First-principles data

Crystal & Space group & Case & Theory & Elastic-constant Debye temperature T$_D$ [K] & measured \\
\hline
InGa$_3$Al$_2$Sb$_6$ & Cm, No. 8 & - & PET-MAD-S 1.6 (machine-learned potential) & 247.4 & - \\
α-titanium & P6$_3$/mmc, No. 194 & - & GFN1-xTB (tight binding) & 454.8 & Debye temperature 425 K (calorimetric, low-temperature specific heat) \\
Cd$_2$SSe & R$\bar{3}$m, No. 166 & - & PBEsol & 271.8 & - \\
Cd2ZnTe3 & I-4m2 & - & PBEsol & 178.3 & - \\
InGa$_2$P$_3$ & P3m1, No. 156 & - & LDA & 382.1 & - \\
TiSiO$_4$ (titanium orthosilicate) & Cmmm, No. 65 & using the SnSiO$_4$ cell parameters & LDA & 876.9 & - \\
cubic lead titanate & Pm$\bar{3}$m, No. 221 & initial space group: Pm-3m & MACE-MPA-0 (machine-learned potential) & 476.2 & PbTiO3 (P4mm): Debye temperature 337 K (polycrystal, calorimetric, specific heat) \\
Zn$_2$SeTe & R3m, No. 160 & - & PBEsol & 244.1 & - \\
Ga3PAs2 & Imm2 & - & GFN1-xTB (tight binding) & 299.9 & - \\
HfTiS$_4$ & P2$_1$/m, No. 11 & - & PBEsol & 345.2 & - \\
YSc2InN4 & R-3m & - & PBEsol & 645.1 & - \\
α-iron & - & - & PBEsol & 520.2 & Debye temperature 467 K (α, bcc) \\
NiPd$_3$ & Pm$\bar{3}$m, No. 221 & - & PBE & 313.1 & - \\
NaLiS2 & P3m1 & P3m1 order with 75% unlike pairs & MACE-MPA-0 (machine-learned potential) & 287.1 & - \\
LiAsSe$_2$ & C2/m, No. 12 & - & PBEsol & 240.2 & - \\
Ni$_3$Si (trinickel silicide) & Pm$\bar{3}$m, No. 221 & using the Ni$_3$Ge cell parameters & PBE & 496.4 & - \\